According to DFT-PBEsol, CaLa₂RhO₆ [R-3, No. 148] (-2.25% biaxial strain in the (0001) plane) has an average volume per atom of 13.0 Å³ per atom.

According to DFT (LDA), LaMnTiSi₂ [I-4m2, No. 119] (remark: without LO-TO splitting) has a highest Γ-point phonon frequency of 394 1/cm.

According to PBEsol+D3(BJ), BaSiS₃ [C2/m, No. 12] (on the lattice of BaSiSe3) has a harmonic average of the effective mass of holes over crystal directions of 1.821 m_0.

At the rVV10 level, alpha-oxygen (O) (started as C2/m) shows a smallest separation between any oxygen atom and another atom of 1.227 Å.

According to DD-RSH-CAM, Li₈SnSiO₈ [Amm2, No. 38] has a theoretical E_g (direct) of 7.502 eV.

As measured, unstrained SiO2 (C2/c) has a volume of 12.67 Å³/atom (298 K, diffraction). According to DFT (r2SCAN), moganite (SiO₂) [C2/c, No. 15] (+1.6% biaxial strain in the (010) plane) has an average volume per atom of 13.1 Å³ per atom.

At the hybrid DFT (HSE06) level, Rb₂KAu₃Bi₂ [R-3m, No. 166] (+1.5% shear strain between [0001] and [11-20]) shows a theoretical E_g (direct) of 1.604 eV, a strain-induced change in total energy of -0.832 meV/atom and a τ of 0.090 GPa.

At the LDA+SOC level, gray As (at 2 GPa) shows a density of states within about 0.2 eV of the Fermi energy of 0.070 states/eV per atom.

According to MACE-MPA-0 (machine-learned potential), YLuLa2O6 [P-3m1] (remark: without LO-TO splitting) has a highest Γ-point phonon frequency of 511 1/cm.

At the DFT-PBEsol level, FeTi₂Si₂ [P4/mbm, No. 127] shows a density of states within about 0.2 eV of the Fermi energy of 0.619 states/eV per atom, a spin polarization ratio near the Fermi energy of -11.69 %, a largest atomic spin magnetic moment of 0.907 Bohr magnetons, a magnetocrystalline anisotropy energy E_MCA (positive favors an easy axis) of -0.012 meV/atom, a K_MCA (> 0 for an easy axis) of -0.141 MJ/m³ and a μ_orb of the most magnetic element of 0.015 Bohr magnetons.

Measurements on Al2Se3 (α) at ambient pressure find a band gap of 3.1 eV. According to GW (G0W0 from r²SCAN), Al2Se3 [Pna21] (at 6 GPa) has a theoretical electronic band gap of 1.81 eV.

According to DFT (r2SCAN), CaMgSi₂P₄ [I-4, No. 82] has a CBM effective mass of 0.38 m_0.